Compound & Space group & Case & Theory & Result & observed \\
\hline
LaLuAg2Cu2Zn6 & Imm2 & - & r2SCAN meta-GGA & DOS near EF (about ±0.4 eV) 0.446 states/eV per atom & - \\
Au3Cu5 & Cmmm & ε_biax = -1.2% in the (001) plane & MACE-MPA-0 (machine-learned potential) & lowest zone-center optical phonon frequency (negative if imaginary) 53.65 cm-1 & - \\
BaAu2SiS3Se & P1 & - & r2SCAN meta-GGA & cell volume per atom 25.6 Å³/atom & - \\
Be2Zn3Se3TeS & Cm & - & GGA-PBEsol & cell volume per atom 20.4 Å³/atom & - \\
Ca2ThS4 & Cmmm & uniaxially strained by -3% along [001] & HSE06+BSE & n(589 nm) with excitonic effects 2.446 & - \\
ZnSe & R3m & - & r2SCAN meta-GGA & static dielectric constant 9.3 & ZnSe (phase not stated): static permittivity 9.1 (single crystal, low frequency, cubic) \\
Sr2AgAs & R-3m & - & LAK & cell volume per atom 36.1 Å³/atom & - \\
zinc blende HgTe & - & ε_biax = +2.4% in the (001) plane & r2SCAN meta-GGA & energy relative to the unstrained structure 4.292 meV/atom; average of the two in-plane principal stresses (tension taken as positive) 0.814 GPa & - \\
wurtzite SiC & - & - & r2SCAN-L & cell volume per atom 10.3 Å³/atom & volume 10.34 Å³/atom (diffraction) \\
MgHg3RhNi & C2/m & under an applied pressure of 12 GPa & GGA-PBEsol & cell volume per atom 17.8 Å³/atom & - \\
Mo2Ru3Cu2Rh & Amm2 & - & GGA-PBEsol & E_f 0.04 eV/atom & - \\
AgGa2AsSe2 & I-4m2 & - & r2SCAN meta-GGA & lattice thermal conductivity (κxx + κyy + κzz)/3 at 300 K 2.115 W/(m·K); basal-plane (⊥ c) lattice thermal conductivity at T = 300 K 2.732 W/(m·K); average κL at 300 K (isotopically pure) 2.136 W/(m·K) & - \\